{"compound": "Cs2SnCl2I2", "space_group": "No. 139", "method": "HSE06", "average volume per atom [Å3/atom]": 43.9}
{"compound": "SrAu2P", "space_group": "No. 119", "method": "r2SCAN", "average volume per atom [Å3/atom]": 23.0}
{"compound": "HfTa3C2As2", "space_group": "No. 156", "method": "MACE-MPA-0 (machine-learned potential)", "average volume per atom [Å3/atom]": 14.5}
{"compound": "ε-tantalum mononitride", "space_group": "No. 189", "system": "+0.8% biaxial strain in the (0001) plane", "method": "r2SCAN+D3(BJ)+SOC", "average volume per atom [Å3/atom]": 11.4, "measured": "unstrained TaN (P-62m): volume 11.34 Å³/atom (diffraction)"}
{"compound": "Cd6HgSe3Te4", "space_group": "No. 160", "method": "HSE06", "average volume per atom [Å3/atom]": 32.6}
{"compound": "ZrTiAg2Si4", "space_group": "No. 99", "method": "HSE03", "average volume per atom [Å3/atom]": 16.1}
{"compound": "ZrMoRu", "space_group": "No. 107", "method": "SOGGA", "average volume per atom [Å3/atom]": 16.4}
{"compound": "SiSn", "space_group": "No. 51", "system": "+3.6% biaxial strain in the (001) plane", "method": "GFN1-xTB (tight binding)", "average volume per atom [Å3/atom]": 27.4}
{"compound": "TaNb5Si4", "space_group": "No. 83", "method": "HSE06", "average volume per atom [Å3/atom]": 15.7}
{"compound": "MoAu6Zn", "space_group": "No. 123", "method": "r2SCAN", "average volume per atom [Å3/atom]": 17.3}
{"compound": "Hg4S3Te", "space_group": "Amm2", "method": "SevenNet-l3i5+D3(BJ) (machine-learned potential)", "average volume per atom [Å3/atom]": 28.2}
{"compound": "WVGe2Si2", "space_group": "No. 38", "method": "r2SCAN", "average volume per atom [Å3/atom]": 13.9}
{"compound": "W7Ir", "space_group": "No. 200", "method": "OFR2", "average volume per atom [Å3/atom]": 15.7}
{"compound": "CdAlPSe", "space_group": "No. 160", "method": "PET-OMAD-S (machine-learned potential)", "average volume per atom [Å3/atom]": 23.6}
{"compound": "Sc3As2", "space_group": "No. 166", "method": "PET-OMAD-S (machine-learned potential)", "average volume per atom [Å3/atom]": 21.6, "measured": "Sc3As2 (Pnma): volume 20.49 Å³/atom (diffraction)"}
{"compound": "white tin (elemental tin)", "method": "r2SCAN+rVV10", "average volume per atom [Å3/atom]": 27.2, "measured": "volume 27.06 Å³/atom (298 K, diffraction)"}
{"compound": "fluorite-type cobalt disilicide", "space_group": "No. 225", "method": "PBEsol", "average volume per atom [Å3/atom]": 12.5, "measured": "volume 12.87 Å³/atom (diffraction)"}
{"compound": "InPO4", "space_group": "Cmmm", "method": "MACE-MPA-0+D3(BJ) (machine-learned potential)", "average volume per atom [Å3/atom]": 10.1, "measured": "InPO4 (Cmcm): volume 11.75 Å³/atom (diffraction)"}
{"compound": "ZnPt2In", "space_group": "Pmm2", "system": "+1% biaxial strain in the (010) plane", "method": "r2SCAN+SOC", "average volume per atom [Å3/atom]": 16.2}
{"compound": "TaVB4", "space_group": "No. 191", "system": "2 + 2 superlattice", "method": "vdW-DF-cx", "average volume per atom [Å3/atom]": 8.4}
{"compound": "Nb4Mn", "space_group": "No. 87", "system": "+2% biaxial strain in the (001) plane", "method": "PBEsol", "average volume per atom [Å3/atom]": 16.4}
{"compound": "Au2ZnGeTe4", "space_group": "I-4", "method": "HISS+SOC", "average volume per atom [Å3/atom]": 29.3}
{"compound": "Sc2InAlN4", "space_group": "No. 12", "system": "-2.4% uniaxial strain along [100]", "method": "BEEF-vdW", "average volume per atom [Å3/atom]": 11.0}
{"compound": "LaY2NC2", "space_group": "No. 164", "method": "HSE06", "average volume per atom [Å3/atom]": 17.0}
{"compound": "V6Mo3MnCr2", "space_group": "No. 65", "system": "+2.4% uniaxial strain along [010]", "method": "PBEsol", "average volume per atom [Å3/atom]": 13.0}
{"compound": "Fe2Rh4SnPb", "space_group": "Cmmm", "method": "PET-OMat-S (machine-learned potential)", "average volume per atom [Å3/atom]": 15.6}
{"compound": "RbZn4P3", "space_group": "No. 166", "method": "PET-OMat-S+D3(BJ) (machine-learned potential)", "average volume per atom [Å3/atom]": 20.1, "measured": "RbZn4P3 (P4/mmm): volume 20.74 Å³/atom (200 K, diffraction)"}
{"compound": "zinc-blende PbTe", "space_group": "F-43m", "method": "AFQMC", "average volume per atom [Å3/atom]": 47.1, "measured": "PbTe (Fm-3m): volume 33.60 Å³/atom (diffraction)"}
{"compound": "InAu2Al", "space_group": "No. 123", "method": "r2SCAN+SOC", "average volume per atom [Å3/atom]": 18.2}
{"compound": "Ta3CN2", "space_group": "Amm2", "method": "MACE-MPA-0 (machine-learned potential)", "average volume per atom [Å3/atom]": 11.5}
{"compound": "RbKSeS", "space_group": "No. 156", "method": "WC", "average volume per atom [Å3/atom]": 33.5}
{"compound": "aurous sulfide", "space_group": "No. 224", "system": "+0.8% uniaxial strain along [111]", "method": "PBEsol", "average volume per atom [Å3/atom]": 24.0, "measured": "unstrained Au2S (Pn-3m): volume 21.09 Å³/atom (diffraction)"}